PET-OMat-S (machine-learned potential) predicts that TiTaS4 (P-6m2) (remark: doubtful: it includes the strain energy of another functional's geometry) has an enthalpy of formation of -1.08 eV per atom. bond-order (force field) predicts that ordered CdSe0.6Te0.4 (#44) (+3.38% [100]/[001] shear strain) has a strain energy Es of 2.528 meV atom⁻¹ and a shear stress σs of 0.818 GPa. r2SCAN predicts that RhO2 (#225) (remark: doubtful: it includes the strain energy of another functional's geometry) has an enthalpy of formation of -0.66 eV per atom. Experiment gives RhO2 (P42/mnm) a formation enthalpy of -245 kJ/mol, or -0.846 eV per atom (extrapolated from measurements at 850 to 1,050 K, at 298 K, from a solid-state electrochemical cell's emf). PBEsol predicts that NaBa3N (P63/mmc) (-2% biaxial strain in the (10-10) plane) has a volume per atom of 40.5 Å³ per atom. AM05 predicts that TaTiSiGe (#47) (-4.5% (001) biaxial strain, out-of-plane dimension fixed) (remark: doubtful: the average over energy may be far from the value at the Fermi level itself, and can even change the other way) has a density of electronic states g(E) within roughly 0.2 eV on either side of the Fermi level of 0.485 states/eV per atom. PBEsol gives In2Ca2O5 (#15) a volume per atom of 13.6 Å³ per atom. PBE predicts that NbK2SbO6 (#225) has an enthalpy of formation of -2.06 eV per atom. PW91 predicts that MoSeTe (#187) (under biaxial strain of +1.2% in the (0001) plane) has a theoretical E_gap of 0.45 eV.